Simulation summary

- (110) zinc-blende ZnS surface, 3.8-Å-thick slab: PBEsol E_vac − E_CBM 3.26 eV [observed: electron affinity = 3.8 eV ((110) face, photoemission ionisation energy minus band gap)]